Simulation summary

r2SCAN meta-GGA run on iron vanadate [Pnc2, orthorhombic], Ti-for-Fe substitution, 1/4 substitution (remark: not the ground state) finished: calculated max. energy gap near EF = 0.870 eV, calculated electronic gap between occupied and empty levels = 0.000 eV [experiment: undoped FeVO4 (P-1): optical gap 2.1 eV]
DFT-LDA run on (101̄0)-oriented LaAgAl₄Ge₂ surface [R3̄m, rhombohedral], 3.7 Å thick finished: work function Φ = 4.34 eV
r2SCAN meta-GGA run on Hg₃SSeTe [Imm2, orthorhombic], neutral Hg vacancy (next to 2 Se and 2 Te), 30-atom supercell, elemental reference states finished: formation energy E_f = 1.29 eV
PET-OMat-S (machine-learned potential) run on dinickel boride [Fm3̄m, cubic] finished: bulk modulus = 225 GPa [experiment: Ni2B (I4/mcm): bulk modulus 236.8 GPa (powder, high-pressure X-ray diffraction)]
r2SCAN+D3(BJ)-ATM run on (112̄0)-oriented Zr₃MoAl₂N₂ surface [P3m1, trigonal], 7.9 Å thick finished: mean density of states in a window of roughly ±0.2 eV centred on EF = 0.520 states/eV per atom
HSE06 hybrid DFT run on SrLaIr₂Ga₂ [P3̄m1, trigonal], Ru-for-Ir substitution, 1/8 substitution finished: energy of substitution = 1.07 eV
r2SCAN+D3(BJ) run on Ca4MgAg3 [P4/mmm], Li substituting for Ag (site 2 of 3), 1 in 12 finished: energy of substitution = 0.42 eV
HSEsol run on (100)-oriented CsRbSb₂S₄ surface [C2, monoclinic], 19.7 Å thick finished: ionization potential = 5.02 eV
DFT (PBEsol) run on Au6GeBi2 [P-3m1], (10-10) surface, 10.1 Å film finished: surface energy = 0.67 J/m^2
HLE17 run on In2GaN3 [P31m] finished: median optical transition energy E_med = 5.487 eV
HSE06 hybrid DFT run on Ni₃In [P6₃/mmc, hexagonal], Sb-for-In substitution, 1/6 substitution finished: mean density of states in a window of roughly ±0.4 eV centred on EF = 0.342 states/eV per atom, near-EF spin polarization = -28.91 %, largest local spin magnetic moment μ_spin = 0.620 μB
HSE06 hybrid DFT run on tungsten diphosphide [C2/m, monoclinic], Rh-for-W substitution, 1/12 substitution finished: mean density of states in a window of roughly ±0.4 eV centred on EF = 0.172 states/eV per atom
DFT (PBEsol) run on (001)-oriented Ti₅Nb₂ surface [C2/c, monoclinic], 13.4 Å thick finished: surface energy = 2.24 J/m^2
DFT (PBEsol) run on RhNiAl₂, film, in (110) orientation,, thickness of about 12 Å, with substitution of the outermost Al by Ti finished: average nearest-neighbor distance ⟨dNN⟩ = 2.503 Å, separation of the outermost nuclei along the surface normal = 10.64 Å, nearest-neighbor distance between a substituted site and the rest of the film = 2.548 Å
r2SCAN meta-GGA run on (010)-oriented Mg₂NiGa₃ surface [Cmcm, orthorhombic], 12.7 Å thick finished: average nearest-neighbor distance ⟨dNN⟩ = 2.596 Å, film thickness t from the outermost nuclear positions = 11.62 Å, minimum interatomic distance = 2.351 Å
PET-OMat-S (machine-learned potential) run on TiAuAl [F-43m], Hg substituting for Al, 1 in 8 finished: energy of substitution = 1.35 eV